Simulation summary

With r²SCAN, we obtain for Zr2WSi2 [P4/mbm] (+2.4% biaxial strain in the (001) plane) a volume of 17.5 Å³/atom.
Calculations on Mg2CdI6 [C2/m] with rev-vdW-DF2 yield a volume of 35.0 Å³/atom.
Calculations on Ba2ScTaO6 [P4/mmm] (-1.5% uniaxial strain along [001]) with PBEsol (remark: doubtful) yield a mean electronic relative permittivity of 5.187 and a long-wavelength refractive index (mean over directions) of 2.277.
With LDA, we obtain for C3H12InN [R3m] (remark: doubtful) a hole mass (harmonic mean over directions) of 2.346 m_e.
With HSE06, we obtain for Cd4ZnSe5 [I-4] (-1.2% biaxial strain in the (001) plane) a volume of 27.5 Å³/atom.
With r2SCAN+D3(BJ), we obtain for Sb2Se2Te [R-3m] (at 2 GPa) a calculated smallest direct gap of 0.393 eV.
With r²SCAN, we obtain for FeCo3Pd [Imm2] a calculated band gap of 0.00 eV.
Calculations on CrPt6Cu [P4/mmm] (P4/mmm order with 67% unlike pairs) with PBEsol yield a volume of 14.2 Å³/atom.
Calculations on Mn4Ni5 [I4/mmm] with WC (remark: not the ground state) yield a density of states within about 0.2 eV of the Fermi level of 1.060 states/eV per atom, a spin polarisation near the Fermi level of 5.86 % and a largest spin moment on one atom of 3.339 μB.
With HSE06, we obtain for Ca3SeTe2 [P-3m1] a volume of 30.3 Å³/atom.
Calculations on MgCdSe2 [R-3m] with PET-OMAD-S (machine-learned potential) yield an energy of formation of -0.85 eV/atom.
Calculations on Li2ZnNiF7 [Ima2] with PBE+U yield a lattice constant a of 10.55 Å, a lattice constant b of 6.807 Å and a lattice constant c of 7.532 Å.
With HSE06, we obtain for Hg2Cd3Se4Te [Imm2] (-2% biaxial strain in the (100) plane) a calculated smallest direct gap of 0.534 eV.
With r²SCAN, we obtain for La3Al15Ge5O37 [Cc] (remark: doubtful: the cell isn't fully relaxed) a volume of 10.3 Å³/atom.
Calculations on manganese(II) hexafluorotitanate [Fm-3m] (-1% biaxial strain in the (111) plane) with PBEsol yield a largest spin moment on one atom of 4.515 μB, a magnetocrystalline anisotropy (positive for an easy axis) of 0.000 meV/atom, a magnetocrystalline anisotropy per volume (positive for an easy axis) of 0.002 MJ/m³, an energy relative to the unstrained cell of 0.858 meV/atom and a mean in-plane stress, positive in tension of -0.712 GPa.
With r²SCAN, we obtain for MnCrF5 [C2/c] a net moment of 1.14 μB/atom.
With PBEsol, we obtain for CaTi2O4 [Cmcm] (+1% biaxial strain in the (001) plane, other dimensions held) a density of states within about 0.4 eV of the Fermi level of 0.433 states/eV per atom, an energy relative to the unstrained cell of 2.710 meV/atom and a mean in-plane stress, positive in tension of 4.361 GPa.
When Se (hexagonal selenium, P3121) at ambient pressure is measured, the band gap is 1.8 eV (quoted experimental value). With HSE06+D3(BJ), we obtain for elemental selenium [C2/c] (at 2 GPa) a calculated band gap of 1.10 eV.
Calculations on Pd4AuCuSn4 [Pm] with HSE06 yield an energy of formation of -0.48 eV/atom.
Calculations on CuAu2Sb [Pmmm] with PBEsol yield an energy of formation of 0.19 eV/atom.
With SevenNet-l3i5 (machine-learned potential), we obtain for Mn2CdGa [P4/mmm] a bulk modulus of 80 GPa.
Calculations on BaSiO3 [P212121] (+2.4% biaxial strain in the (001) plane) with rigid-ion Morse (force field) yield a volume of 16.9 Å³/atom.
With r²SCAN, we obtain for ScTa3B4 [Pmm2] an energy of formation of -0.76 eV/atom.
With PBEsol+DMFT, we obtain for HfTaMo2O8 [C2/m] a largest lasting moment of a d shell in the paramagnet of 2.235 μB and a largest instantaneous moment of a d shell of 2.532 μB.